Calculated properties

Calculations on sphalerite-type cadmium selenide with revPBE+D3(BJ) yield a Hill-averaged shear modulus G$_{H}$ of 12.81 GPa, an E$_{VRH}$ of 35.51 GPa, a C11 of 60.85 GPa, a C12 of 47.62 GPa, a C44 of 19.90 GPa and a ν$_{VRH}$ of 0.386. Measurements on CdSe (F-43m) find a Young's modulus of 53 GPa (film, on GaSb (211)B substrate, nanoindentation). Measurements on CdSe (P63mc) find a shear modulus of 15.3 GPa and a Poisson's ratio of 0.37.
With SevenNet-0 (machine-learned potential), we obtain for Sc$_{6}$Ga$_{2}$BAl$_{3}$N$_{12}$ (P31m) a Hill-averaged shear modulus G$_{H}$ of 55.45 GPa, an E$_{VRH}$ of 148.4 GPa, a highest Gamma-point phonon wavenumber of the calculated cell of 804.0 cm⁻¹, a mixing energy relative to Sc$_{2}$GaAlN$_{4}$ and Sc$_{2}$BAlN$_{4}$ in the P3m1 structure of -11.55 meV/atom, a ν$_{VRH}$ of 0.338 and an aggregate compressional wave velocity V$_{P}$ of 7.744 km s⁻¹.
Calculations on InAlO$_{3}$ (C2/m) with PBEsol yield a Hill-averaged shear modulus G$_{H}$ of 66.25 GPa, an E$_{VRH}$ of 174.2 GPa, a ν$_{VRH}$ of 0.314, an aggregate compressional wave velocity V$_{P}$ of 6.764 km s⁻¹ and a transverse acoustic velocity v$_{T}$ in polycrystalline form of 3.519 km s⁻¹.
Calculations on ordered Al$_{0.5}$Ga$_{0.5}$Sb (P-4m2) with PET-OMat-S (machine-learned potential) yield a Hill-averaged shear modulus G$_{H}$ of 29.60 GPa, an E$_{VRH}$ of 73.70 GPa, a mixing energy relative to GaSb and AlSb in the F-43m structure of 1.881 meV/atom, a ν$_{VRH}$ of 0.245, an aggregate compressional wave velocity V$_{P}$ of 4.324 km s⁻¹ and a transverse acoustic velocity v$_{T}$ in polycrystalline form of 2.514 km s⁻¹.
With MACE-MPA-0 (machine-learned potential), we obtain for Ni4Fe3Pt (I4/mmm) a Hill-averaged shear modulus G$_{H}$ of 96.42 GPa, an E$_{VRH}$ of 250.3 GPa, a highest Gamma-point phonon wavenumber of the calculated cell of 284.1 cm⁻¹, a mixing energy relative to NiFe and NiPt in the P4/mmm structure of -40.41 meV/atom, a ν$_{VRH}$ of 0.298 and an aggregate compressional wave velocity V$_{P}$ of 5.694 km s⁻¹.
Calculations on ordered Ge$_{0.8}$Sn$_{0.2}$ (Imm2) with PET-MAD-S 1.6 (machine-learned potential) yield a Hill-averaged shear modulus G$_{H}$ of 31.99 GPa, an E$_{VRH}$ of 80.34 GPa, a highest Gamma-point phonon wavenumber of the calculated cell of 273.6 cm⁻¹, a ν$_{VRH}$ of 0.256, a calculated Vickers hardness (empirical relation) of 4.830 GPa and an aggregate compressional wave velocity V$_{P}$ of 4.264 km s⁻¹.
Calculations on ThSc3 (Pm-3m) with PET-MAD-S 1.6 (machine-learned potential) yield a Hill-averaged shear modulus G$_{H}$ of 20.62 GPa, an E$_{VRH}$ of 55.12 GPa, a highest Gamma-point phonon wavenumber of the calculated cell of 188.3 cm⁻¹, a mixing enthalpy (reference states: Th and Sc, both in space group Fm-3m) of -35.70 meV/atom, a ν$_{VRH}$ of 0.337 and an aggregate compressional wave velocity V$_{P}$ of 3.833 km s⁻¹.
With PET-OMat-S (machine-learned potential), we obtain for LaCu$_{3}$Pt$_{2}$ (P6/mmm) a Hill-averaged shear modulus G$_{H}$ of 46.97 GPa, an E$_{VRH}$ of 125.3 GPa, a C11 of 179.4 GPa, a C12 of 101.5 GPa, a C13 of 86.49 GPa and a C33 of 229.8 GPa.
Calculations on ordered Si$_{0.25}$Ge$_{0.75}$C (P-43m) with r2SCAN yield a Hill-averaged shear modulus G$_{H}$ of 168.4 GPa, an E$_{VRH}$ of 396.1 GPa, a mixing energy relative to SiC and GeC in the F-43m structure of 6.127 meV/atom, a ν$_{VRH}$ of 0.176, a calculated Vickers hardness (empirical relation) of 25.43 GPa and an aggregate compressional wave velocity V$_{P}$ of 9.028 km s⁻¹.
Calculations on Si$_{5}$C$_{3}$ (P-43m) with MEAM (force field) yield a Hill-averaged shear modulus G$_{H}$ of 85.48 GPa, an E$_{VRH}$ of 215.5 GPa, a mixing enthalpy (reference states: Si and C, both in space group Fd-3m) of 50.33 meV/atom, a ν$_{VRH}$ of 0.261, a calculated Vickers hardness (empirical relation) of 12.91 GPa and an aggregate compressional wave velocity V$_{P}$ of 9.607 km s⁻¹.
With PBE+D3(BJ), we obtain for In$_{6}$Te$_{3}$Se$_{2}$S (P3m1) a Hill-averaged shear modulus G$_{H}$ of 14.18 GPa, an E$_{VRH}$ of 36.01 GPa, a C11 of 58.13 GPa, a C12 of 18.50 GPa and a C13 of 13.97 GPa.
Calculations on In6PSb5 (P-3m1) with PET-OMAD-S (machine-learned potential) yield a Hill-averaged shear modulus G$_{H}$ of 16.89 GPa, an E$_{VRH}$ of 45.95 GPa, a C11 of 81.34 GPa, a C12 of 34.35 GPa, a C13 of 48.09 GPa and a C33 of 69.69 GPa.
Calculations on HgZnSnSe$_{4}$ (I-4) with PET-OMAD-S (machine-learned potential) yield a Hill-averaged shear modulus G$_{H}$ of 16.35 GPa, an E$_{VRH}$ of 41.24 GPa, a C11 of 39.89 GPa, a C12 of 17.88 GPa, a C13 of 24.88 GPa and a C33 of 47.92 GPa.
With MACE-MPA-0 (machine-learned potential), we obtain for ordered TaAs$_{0.5}$P$_{0.5}$ (Imm2) a Hill-averaged shear modulus G$_{H}$ of 122.0 GPa and an E$_{VRH}$ of 304.5 GPa.
Calculations on CdI2-type MgI2 (P-3m1) with rev-vdW-DF2 yield a Hill-averaged shear modulus G$_{H}$ of 10.43 GPa, an E$_{VRH}$ of 26.20 GPa, a C11 of 47.69 GPa, a C12 of 13.79 GPa, a C13 of 6.91 GPa and a C33 of 22.89 GPa.
With PET-MAD-S 1.6+D3(BJ) (machine-learned potential), we obtain for ordered AlAs$_{0.25}$P$_{0.75}$ (P-43m) a Hill-averaged shear modulus G$_{H}$ of 45.56 GPa, an E$_{VRH}$ of 114.6 GPa, a highest Gamma-point phonon wavenumber of the calculated cell of 429.7 cm⁻¹, a mixing energy relative to AlAs and AlP in the F-43m structure of 5.421 meV/atom, a ν$_{VRH}$ of 0.257 and a calculated Vickers hardness (empirical relation) of 6.879 GPa.
With LDA, we obtain for SnPbGe$_{2}$Se$_{4}$ (P4/mmm) a Hill-averaged shear modulus G$_{H}$ of 39.59 GPa, an E$_{VRH}$ of 98.11 GPa, a highest Gamma-point phonon wavenumber of the calculated cell of 149.8 cm⁻¹, a ν$_{VRH}$ of 0.239, an aggregate compressional wave velocity V$_{P}$ of 4.127 km s⁻¹ and a transverse acoustic velocity v$_{T}$ in polycrystalline form of 2.417 km s⁻¹.
Calculations on ScNbRu$_{2}$Si$_{2}$ (Pmn2$_{1}$) with PET-OMat-S (machine-learned potential) yield a Hill-averaged shear modulus G$_{H}$ of 75.98 GPa, an E$_{VRH}$ of 200.7 GPa, a highest Gamma-point phonon wavenumber of the calculated cell of 405.8 cm⁻¹, a ν$_{VRH}$ of 0.320, an aggregate compressional wave velocity V$_{P}$ of 6.379 km s⁻¹ and a transverse acoustic velocity v$_{T}$ in polycrystalline form of 3.279 km s⁻¹.
Calculations on CeLaH$_{4}$ (R-3m) with PET-OMat-S (machine-learned potential) yield a Hill-averaged shear modulus G$_{H}$ of 27.49 GPa, an E$_{VRH}$ of 71.06 GPa, a C11 of 103.2 GPa, a C12 of 39.82 GPa, a C13 of 28.39 GPa and a C33 of 114.2 GPa.
Calculations on In6P4SbAs (Cm) with GFN1-xTB (tight binding) yield a Hill-averaged shear modulus G$_{H}$ of 18.91 GPa, an E$_{VRH}$ of 51.47 GPa, a highest Gamma-point phonon wavenumber of the calculated cell of 339.0 cm⁻¹, a ν$_{VRH}$ of 0.361, a calculated Vickers hardness (empirical relation) of 2.856 GPa and an aggregate compressional wave velocity V$_{P}$ of 4.159 km s⁻¹.
Calculations on bismuth(III) sulfide (Bi$_{2}$S$_{3}$) (C2/m) with SevenNet-l3i5+D3(BJ) (machine-learned potential) yield a Hill-averaged shear modulus G$_{H}$ of 18.95 GPa and an E$_{VRH}$ of 48.52 GPa. Experiment gives Bi2S3 (Pnma) a Young's modulus of 41.5 GPa.
With PBEsol, we obtain for Y2InGaO6 (R3) a Hill-averaged shear modulus G$_{H}$ of 63.54 GPa, an E$_{VRH}$ of 168.6 GPa, a highest Gamma-point phonon wavenumber of the calculated cell of 604.6 cm⁻¹, a mixing energy relative to YInO$_{3}$ and YGaO$_{3}$ in the R32 structure of -4.100 meV/atom, a ν$_{VRH}$ of 0.327 and an aggregate compressional wave velocity V$_{P}$ of 6.426 km s⁻¹.
With SevenNet-l3i5 (machine-learned potential), we obtain for MgCd$_{2}$ZnHg$_{2}$O$_{6}$ (Cm) a Hill-averaged shear modulus G$_{H}$ of 21.02 GPa, an E$_{VRH}$ of 58.72 GPa, a highest Gamma-point phonon wavenumber of the calculated cell of 490.1 cm⁻¹, a mixing energy relative to MgCd$_{2}$Zn$_{3}$O$_{6}$ and MgCd$_{2}$Hg$_{3}$O$_{6}$ in the Cm structure of 5.304 meV/atom, a ν$_{VRH}$ of 0.397 and an aggregate compressional wave velocity V$_{P}$ of 4.168 km s⁻¹.
With PBE+D3(BJ), we obtain for Bi2TeSe (P3m1) a Hill-averaged shear modulus G$_{H}$ of 24.61 GPa, an E$_{VRH}$ of 61.75 GPa, a C11 of 82.18 GPa, a C12 of 22.63 GPa and a C13 of 30.29 GPa.
Calculations on Hg$_{2}$ZnTe$_{3}$ (Imm2) with PBE (remark: doubtful) yield a Hill-averaged shear modulus G$_{H}$ of 14.74 GPa, an E$_{VRH}$ of 38.99 GPa and a ν$_{VRH}$ of 0.323.
With PET-MAD-S 1.6 (machine-learned potential), we obtain for Li$_{2}$La$_{2}$Si$_{2}$Ge (Cmc2$_{1}$) a Hill-averaged shear modulus G$_{H}$ of 39.94 GPa, an E$_{VRH}$ of 98.29 GPa, a highest Gamma-point phonon wavenumber of the calculated cell of 433.1 cm⁻¹, a mixing energy relative to Li$_{2}$La$_{2}$Ge$_{3}$ and Li$_{2}$La$_{2}$Si$_{3}$ in the Cmcm structure of 17.94 meV/atom, a ν$_{VRH}$ of 0.230 and an aggregate compressional wave velocity V$_{P}$ of 4.943 km s⁻¹.
Calculations on ordered Cd$_{0.5}$Hg$_{0.5}$Se (P-4m2) with PET-OMat-S (machine-learned potential) yield a Hill-averaged shear modulus G$_{H}$ of 14.56 GPa, an E$_{VRH}$ of 39.20 GPa, a mixing energy relative to HgSe and CdSe in the F-43m structure of 5.312 meV/atom, a ν$_{VRH}$ of 0.346, an aggregate compressional wave velocity V$_{P}$ of 3.101 km s⁻¹ and a transverse acoustic velocity v$_{T}$ in polycrystalline form of 1.504 km s⁻¹.
Calculations on aluminum antimonide (AlSb) with PET-OMat-S (machine-learned potential) yield a Hill-averaged shear modulus G$_{H}$ of 28.39 GPa, an E$_{VRH}$ of 71.45 GPa, a C11 of 75.32 GPa, a C12 of 36.25 GPa, a C44 of 36.48 GPa and a ν$_{VRH}$ of 0.258. When AlSb (F-43m) is measured, the shear modulus is 31.9 GPa, the Young's modulus is 83 GPa (polycrystal, 298 K), the C11 is 89.4 GPa (cubic ZnS structure), the C12 is 44.3 GPa (300 K), the C44 is 41.6 GPa (300 K) and the Poisson's ratio is 0.26 (polycrystal, 298 K).
Calculations on Hg$_{2}$As$_{3}$I (C2/c) with PBEsol yield a Hill-averaged shear modulus G$_{H}$ of 18.08 GPa, an E$_{VRH}$ of 47.53 GPa, a ν$_{VRH}$ of 0.314, an aggregate compressional wave velocity V$_{P}$ of 2.939 km s⁻¹ and a transverse acoustic velocity v$_{T}$ in polycrystalline form of 1.530 km s⁻¹.
Calculations on Al3InGa2P3As3 (Cm) with PET-MAD-S 1.6 (machine-learned potential) yield a Hill-averaged shear modulus G$_{H}$ of 40.25 GPa, an E$_{VRH}$ of 101.3 GPa, a highest Gamma-point phonon wavenumber of the calculated cell of 413.4 cm⁻¹, a mixing energy relative to AlGaPAs and AlInPAs in the R3m structure of -3.053 meV/atom, a ν$_{VRH}$ of 0.258 and a calculated Vickers hardness (empirical relation) of 6.078 GPa.
Calculations on ordered In$_{0.6}$Ga$_{0.4}$P (I-4m2) with GFN1-xTB (tight binding) yield a Hill-averaged shear modulus G$_{H}$ of 31.09 GPa, an E$_{VRH}$ of 81.49 GPa, a C11 of 119.1 GPa, a C12 of 37.62 GPa, a C13 of 57.94 GPa and a C33 of 100.6 GPa.
With EAM (force field), we obtain for PtNi$_{7}$ (C2/m) a Hill-averaged shear modulus G$_{H}$ of 80.23 GPa and an E$_{VRH}$ of 212.1 GPa.